Simulation summary

Experiment gives unstrained InNbO4 (P2/c) a volume of 11.96 Å³/atom (diffraction).
Q: What does PET-OMat-S (machine-learned potential) give for wolframite-type InNbO4 (+0.5% strain applied along the [010] axis)?
A: The volume is 12.7 Å³ per atom.

Task: estimate the DFT-PBEsol result for Cr2W5 in C2/m (+2.4% biaxial strain in the (010) plane).
Answer: volume 15.0 Å³ per atom

Task: estimate the SevenNet-l3i5+D3(BJ) (machine-learned potential) result for orthorhombic CCl2F2 in Fdd2 (remark: doubtful: it relaxed to a cell whose proportions differ from the given one's by over 8%).
Answer: volume 20.7 Å³ per atom

Task: estimate the DFT-r2SCAN result for In4GaSb5 in R-3m.
Answer: volume 27.3 Å³ per atom

Task: estimate the rMS-RPBEl result for cubic Ir7Zn in Fm-3m.
Answer: volume 13.9 Å³ per atom

Q: What does DFT-PBEsol give for monoclinic Y4CoNi3Sn2 in Cm?
A: The volume is 19.5 Å³ per atom.

Q: What does EAM (force field) give for FeCo2NiPd in P-1 (P-1 order with 60% unlike pairs)?
A: The volume is 12.0 Å³ per atom.

Q: What does PET-OMat-S (machine-learned potential) give for tetragonal TaRhPtZn in I-4m2?
A: The volume is 15.2 Å³ per atom.

Task: estimate the DFT-PBEsol result for orthorhombic AgYS2 in Amm2.
Answer: volume 22.1 Å³ per atom

Q: What does DFT-r2SCAN give for tetragonal VNbMoRu3 in P4mm?
A: The volume is 14.7 Å³ per atom.

In experiments on Mg5Hg3 (P63/mcm), the volume is 21.90 Å³/atom (diffraction).
Q: What does DFT-r2SCAN give for orthorhombic Mg5Hg3 in Cmmm?
A: The volume is 20.7 Å³ per atom.

Task: estimate the PET-OMAD-S+D3(BJ) (machine-learned potential) result for orthorhombic Mg2Zn3SeSTe3 in C222_1.
Answer: volume 25.8 Å³ per atom